Compound  Symmetry  Case  Functional  Remark  Result  expt.
KBe₂BO₃F₂  R32, #155  -0.8% [11-20] uniaxial strain  GGA-PBEsol  doubtful  hole effective mass mh* harmonically averaged over directions 2.610 m_e  -
Na₃YF₆  Fm-3m, #225  -  SCAN  doubtful  hole effective mass mh* harmonically averaged over directions 4.634 m_e  -
LuInTa₂O₈  P2, #3  (001) in-plane biaxial strain of +3%, no out-of-plane cell relaxation  DFT-LDA  doubtful  hole effective mass mh* harmonically averaged over directions 1.658 m_e  -
GeSi7C8  P3m1  -1.5% uniaxial strain along [0001]  GGA-PBE  -  hole effective mass mh* harmonically averaged over directions 0.660 m_e; E_strained − E_unstrained 3.985 meV atom⁻¹; axial stress under uniaxial loading (tensile positive) -7.901 GPa  -
2H-WSe₂  P6₃/mmc, #194  -0.5% (0001) biaxial strain  GLLB-SC  -  hole effective mass mh* harmonically averaged over directions 0.874 m_e  WSe2 (1H monolayer, P63/mmc): hole mass 0.4 m_e (monolayer, doped, scanning SET compressibility)
BiSb₃Se₃Te₃  R3m, #160  -  PBE+D3(BJ)  doubtful: the gap is so narrow that the bands may be inverted  hole effective mass mh* harmonically averaged over directions 0.286 m_e  -
GaAl3PAs3  Cm  +0.8% uniaxial strain along [010]  SCAN  -  hole effective mass mh* harmonically averaged over directions 0.238 m_e  -
InNbCS  R3m, #160  -  optB88-vdW  doubtful  hole effective mass mh* harmonically averaged over directions 0.242 m_e  -
Li2Cu2NCl  Immm  -  r²SCAN  -  hole effective mass mh* harmonically averaged over directions 1.525 m_e  -
W2Mo2Se3Te5  P3m1  -  DFT-LDA  -  hole effective mass mh* harmonically averaged over directions 0.730 m_e  -
Cs₂AgGaCl₆  P-3m1, #164  -  SCAN  doubtful  hole effective mass mh* harmonically averaged over directions 5.126 m_e  -
CaCdF4  R-3m  +1.5% biaxial strain in the (10-10) plane  DFT-LDA  doubtful  hole effective mass mh* harmonically averaged over directions 3.727 m_e  -
ordered LiCl₀.₇₅Br₀.₂₅  C2/m, #12  -2.4% (010) biaxial strain  GGA-PBE  doubtful  hole effective mass mh* harmonically averaged over directions 1.221 m_e  -
defect chalcopyrite CdAl₂S₄  -  at 2 gigapascals  GGA-PBE  doubtful  hole effective mass mh* harmonically averaged over directions 2.059 m_e  -
fluorite HfO₂  -  -  r²SCAN+rVV10  -  hole effective mass mh* harmonically averaged over directions 0.707 m_e  -
MgSn₅O₆  Cm, #8  -  PBE+D3(BJ)  -  hole effective mass mh* harmonically averaged over directions 0.875 m_e  -